EuMn2As2 in P-3m1 by DFT (r2SCAN) (remark: not the ground state; doubtful; without LO-TO splitting) => highest-frequency Γ mode without LO–TO splitting 208 1/cm
Tl2GeS in I-42d by DFT-PBEsol (remark: without LO-TO splitting) => highest-frequency Γ mode without LO–TO splitting 210 1/cm
rhombohedral Mg6SeTe5 in No. 146, (10-10) biaxial strain, ε = +2% by DFT (r2SCAN) (remark: without LO-TO splitting) => highest-frequency Γ mode without LO–TO splitting 271 1/cm
orthorhombic LaBrI2 in No. 63, (010) biaxial strain, ε = -1.5% by r²SCAN+D3(BJ) (remark: without LO-TO splitting) => highest-frequency Γ mode without LO–TO splitting 167 1/cm
infinite-layer CaCuO2 by DFT (r2SCAN) (remark: without LO-TO splitting) => highest-frequency Γ mode without LO–TO splitting 601 1/cm [experiment: CaCuO2 (infinite-layer, P4/mmm): highest zone-centre phonon = 573 cm⁻¹ (film, 300 K, infrared reflectivity)]
orthorhombic Ag2BrCl in No. 65 by AM05 (remark: without LO-TO splitting) => highest-frequency Γ mode without LO–TO splitting 197 1/cm
tetragonal PtGaAgZn in No. 99 by PET-MAD-S 1.6 (machine-learned potential) (remark: without LO-TO splitting) => highest-frequency Γ mode without LO–TO splitting 187 1/cm
orthorhombic TaTiVSi6 in No. 42 by DFT-PBEsol (remark: without LO-TO splitting) => highest-frequency Γ mode without LO–TO splitting 368 1/cm